Simulation summary

We ran r2SCAN meta-GGA on ordered Ge0.25Sn0.75O2 (space group C2/m, #12) and found that its volume is 11 Å³/atom. We ran DFT (PBE) on Au4PdIn2Sn (space group Pmm2, #25) and found that its volume is 21 Å³/atom. When B2NAs (space group P-6m2, #187) is calculated with rev-vdW-DF2, the volume is 13 Å³/atom. When Ru (P63/mmc) is measured, the volume is 13.55 Å³/atom (diffraction). When fcc ruthenium metal is calculated with GFN1-xTB (tight binding), the volume is 14 Å³/atom. We ran PET-OMAD-S (machine-learned potential) on AuPdSn2 (space group P-3m1, #164) and found that its volume is 21 Å³/atom. As measured, unstrained SrTiO3 (I4/mcm) has a volume of 11.84 Å³/atom (diffraction). We ran DFT (PBE) on tetragonal strontium titanium oxide ((001) in-plane biaxial strain of -1%) and found that its volume is 12 Å³/atom. We ran DFT (PBEsol) on NdNiPdAl3 (space group P63/mmc, #194) ((0001) in-plane biaxial strain of -1.5%) and found that its volume is 17 Å³/atom. When Pt2Cu3Al3 (space group P-6m2, #187) is calculated with DFT (PBE), the volume is 15 Å³/atom. Experiment gives HfSiO4 (I41/amd) a volume of 10.73 Å³/atom (diffraction). We ran LAK on HfSiO4 (hafnium orthosilicate) (space group R-3m, #166) and found that its volume is 9 Å³/atom. When MgZn3O4 (space group I-42m) (-1.5% biaxial strain in the (001) plane) is calculated with DFT (PBEsol), the volume is 12 Å³/atom. When CaTi4S8 (space group R-3m, #166) is calculated with MACE-MPA-0 (machine-learned potential), the volume is 21 Å³/atom. As measured, YZn (Pm-3m) has a volume of 22.90 Å³/atom (diffraction). When B2 YZn (space group Pm-3m) is calculated with PET-MAD-S 1.6 (machine-learned potential), the volume is 23 Å³/atom.